| crystal | space group | case | theory | mean atomic volume [A^3/atom] | measured |
|---|---|---|---|---|---|
| Zn₃MgO₄ | P4̄3m | -4.5% strain applied along the [001] axis | DFT (PBEsol) | 11.7 | - |
| ZnBaO₂ | Cmcm | - | r2SCAN meta-GGA | 15.5 | ZnBaO2 (P3121): volume = 16.84 Å³/atom (diffraction) |